Computed values

[SevenNet-0 (machine-learned potential)] NaCl-type strontium sulfide, -1.5% biaxial strain parallel to (001): V/N = 27.3 Å^3/atom [experiment: unstrained SrS (Fm-3m): volume = 27.27 Å³/atom (diffraction)]
[PET-OMAD-S (machine-learned potential)] dolomite CaMgC2O6, under an applied pressure of 8 GPa: V/N = 9.9 Å^3/atom [experiment: CaMgC2O6 (R-3) at ambient pressure: volume = 10.69 Å³/atom (diffraction)]
[PBEsol] Ca2PI [R-3m], at 2 GPa: V/N = 27.2 Å^3/atom [experiment: Ca2PI (R-3m) at ambient pressure: volume = 29.75 Å³/atom (diffraction)]
[r2SCAN] calcium digermanide (CaGe2) [I4/mmm]: V/N = 25.0 Å^3/atom
[PBE] defect chalcopyrite HgIn2Te4: V/N = 37.1 Å^3/atom [experiment: volume = 33.81 Å³/atom (diffraction)]
[LAK] sphalerite zinc telluride, under an applied pressure of 1 GPa: V/N = 29.6 Å^3/atom [experiment: ZnTe (F-43m) at ambient pressure: volume = 28.08 Å³/atom (diffraction)]
[r2SCAN] Ir2RhPt [I4/mmm]: V/N = 14.3 Å^3/atom
[WC] face-centered cubic platinum: V/N = 15.2 Å^3/atom [experiment: volume = 15.08 Å³/atom (diffraction)]
[PBE] In2Sn [Fm-3m]: V/N = 32.0 Å^3/atom
[PBEsol] rock-salt HfN [Fm-3m], +2% biaxial strain in the (001) plane: V/N = 11.8 Å^3/atom [experiment: unstrained HfN (Fm-3m): volume = 11.53 Å³/atom (diffraction)]
[PBEsol] W2Al3 [I4/mmm]: V/N = 15.2 Å^3/atom
[Tersoff (force field)] wurtzite ZnO [P63mc], at 8 GPa: V/N = 11.2 Å^3/atom [experiment: ZnO (P63mc) at ambient pressure: volume = 11.90 Å³/atom (293 K, diffraction)]
[vdW-DF-cx] MgIn2GeN4 [I-4]: V/N = 14.0 Å^3/atom
[MACE-MPA-0 (machine-learned potential)] CdAuSn [P63/mmc]: V/N = 22.5 Å^3/atom
[r2SCAN] W2CoNi [Pmmm]: V/N = 13.0 Å^3/atom
[rev-vdW-DF2] ε-titanium hydride [I4/mmm]: V/N = 7.1 Å^3/atom [experiment: volume = 7.25 Å³/atom (diffraction)]
[PET-OMAD-S (machine-learned potential)] fcc calcium, -3% biaxial strain parallel to (001): V/N = 39.5 Å^3/atom [experiment: unstrained Ca (Fm-3m): volume = 43.93 Å³/atom (298 K, diffraction)]
[LDA] zinc-blende ZnSe [F-43m]: V/N = 21.6 Å^3/atom [experiment: volume = 22.76 Å³/atom (diffraction)]
[CHGNet 0.3.0 (machine-learned potential)] L12 ScPt3 [Pm-3m]: V/N = 16.3 Å^3/atom [experiment: volume = 15.50 Å³/atom (diffraction)]
[MACE-MPA-0 (machine-learned potential)] D022 VAl3 [I4/mmm], -2.4% uniaxial strain along [110]: V/N = 14.0 Å^3/atom
[PBEsol] rocksalt rubidium bromide [Fm-3m]: V/N = 40.1 Å^3/atom [experiment: volume = 40.65 Å³/atom (diffraction)]
[PET-OMat-S (machine-learned potential)] PdPtSn2 [P-3m1]: V/N = 20.8 Å^3/atom
[PBEsol] zincblende gallium antimonide [F-43m], uniaxial strain ∥ [111]: +2.25%: V/N = 28.9 Å^3/atom
[PET-OMAD-S (machine-learned potential)] ordered Sn0.375Ge0.625 [P-43m]: V/N = 27.1 Å^3/atom